According to DFT (r2SCAN), AgSi (space group P21/m) (on the lattice of MgSi) has a computed electronic band gap of 0.00 eV.
According to DFT (LDA), ordered Ta0.25Nb0.75Mo (space group No. 25) has a mean density of states in a window of roughly ±0.2 eV centred on EF of 1.029 states/eV per atom.
At the DFT (r2SCAN) level, B3PAsSb (space group No. 8) (+0.8% [100] uniaxial strain) shows a lowest zone-center optical phonon frequency (negative if imaginary) of 155.5 1/cm, a lattice thermal conductivity at 300 K, averaged over x, y and z of 145.6 W m-1 K-1 and an orientation-averaged phonon thermal conductivity at 300 K for isotopically pure material of 168.5 W m-1 K-1.
According to r²SCAN+D3(BJ), Li3Sb (space group No. 225) has a cell volume per atom of 16.9 Å3/atom. Experimentally, it has a volume of 17.75 Å³/atom (diffraction).
At the DFT (r2SCAN) level, MnWB4 (space group Immm) (remark: doubtful: the cell and its end members may not have kept one structure) shows an enthalpy of mixing ΔH_mix from the P6/mmm end members MnB2 and WB2 of -50.40 meV/atom.
At the PBEsol0 level, shcherbinaite (V2O5) (biaxially strained by +3% in the (100) plane, cell otherwise fixed) shows a computed electronic band gap of 4.22 eV. Experiment gives unstrained V2O5 (orthorhombic layered (Pmmn)) an optical gap of 2.24 eV (optical transmission).
At the DFT-PBEsol level, AuGaSe2 (space group No. 115) (using the AgGaSe2 cell parameters) (remark: without LO-TO splitting) shows a highest-frequency Γ mode without LO–TO splitting of 248 1/cm.
According to DFT-PBEsol, AuAgCl6 (space group R-3) has a cell volume per atom of 23.8 Å3/atom.
At the DFT (LDA) level, Cu3Zn (space group No. 194) shows a mean density of states in a window of roughly ±0.2 eV centred on EF of 0.258 states/eV per atom.
According to DFT (r2SCAN), Ga5AlPAs5 (space group No. 156) has a computed electronic band gap of 1.12 eV.
According to DFT (r2SCAN), BaCd2AgZn (space group No. 107) has a cell volume per atom of 25.6 Å3/atom.
At the MACE-MPA-0 (machine-learned potential) level, Ca4BiTe2Br (space group No. 139) shows a bulk modulus B0 of 29 GPa.
At the DFT-PBEsol level, CaN2 (space group I4/mmm) (on the lattice of SrN2) shows a mean density of states in a window of roughly ±0.2 eV centred on EF of 0.499 states/eV per atom, a ⟨vF⟩ of 4.937 10⁵ m/s, a Drude plasma energy ħω_p averaged over directions of 4.883 eV, an ab-plane unscreened plasma frequency of 4.039 eV, a c-axis unscreened plasma energy of 6.238 eV and a bulk resistivity × MFP, directional mean of 11.33 10⁻¹⁶ Ω m².
According to DFT-PBEsol, kesterite Cu2ZnSnS4 ((001) in-plane biaxial strain of +3.6%) has an E_strain of 12.62 meV/atom and an average in-plane normal stress (+ tensile, − compressive) of 2.824 GPa.
According to rVV10, Nb2CSe2 (space group No. 166) has a bulk modulus B0 of 66 GPa.
At the DFT-PBEsol level, chalcopyrite CuBS2 shows a cell volume per atom of 13.8 Å3/atom.